Calculated properties

crystal & space group & system & measured & method & remark & result \\
\hline
rhombohedral Al$_{2}$Ga$_{2}$In$_{3}$ScO$_{12}$ & R3 & - & - & MACE-MPA-0+D3(BJ) (machine-learned potential) & - & elastic Debye temperature 566.8 K \\
Mo$_{2}$W$_{2}$TeSe$_{7}$ & - & sheet & - & DFT-PBEsol & doubtful & work function 5.0 eV \\
rhombohedral manganese zinc selenide (MnZn$_{4}$Se$_{5}$) & R3m & (11-20) surface plane, 8.2 Å thick film & - & MACE-MPA-0 (machine-learned potential) & - & surface energy 0.3 J/m² \\
orthorhombic zirconium titanium oxide (ZrTiO$_{4}$) & Pmn2$_{1}$ & - & ZrTiO4 (alloy, Pbcn): band gap = 3.65 eV (diffuse reflectance at room temperature) & DFT-HSE06 & - & theoretical smallest direct gap 5.062 eV \\